First-principles data

chalcopyrite MgGeAs2 / PBEsol (remark: doubtful) / ⟨ε_∞⟩: 12.25 / directionally averaged long-wavelength refractive index: 3.500
triclinic Mg3Zn2S4Te (#1) / r2SCAN+D3(BJ)-ATM / ⟨ε_∞⟩: 4.757 / directionally averaged long-wavelength refractive index: 2.181
rhombohedral BaTiF6 (#166) / PBEsol / ⟨ε_∞⟩: 2.695 / directionally averaged long-wavelength refractive index: 1.642 / refractive index difference n_e − n_o: 0.049
monoclinic AlNbO4, (001) plane strained biaxially by +2%, remaining dimensions unchanged / r2SCAN+D3(BJ)-ATM / ⟨ε_∞⟩: 3.911 / directionally averaged long-wavelength refractive index: 1.978
trigonal RbAgHfF6 (#149), cell parameters taken from KAgHfF6 / EV93 / ⟨ε_∞⟩: 2.110 / directionally averaged long-wavelength refractive index: 1.453 / refractive index difference n_e − n_o: -0.058
tetragonal Mg2GeO4 (#122) / PBEsol / ⟨ε_∞⟩: 3.078 / directionally averaged long-wavelength refractive index: 1.754 / refractive index difference n_e − n_o: -0.015 [observed: Mg2GeO4 (Fd-3m): refractive index 1.769 (powder, at 589 nm, grain immersion in white light)]
orthorhombic K3SbS2Se2 (#42) / r2SCAN / ⟨ε_∞⟩: 3.906 / directionally averaged long-wavelength refractive index: 1.976
rhombohedral CdZn4O5 (#160) / r2SCAN+D4 (remark: doubtful) / ⟨ε_∞⟩: 5.249 / directionally averaged long-wavelength refractive index: 2.291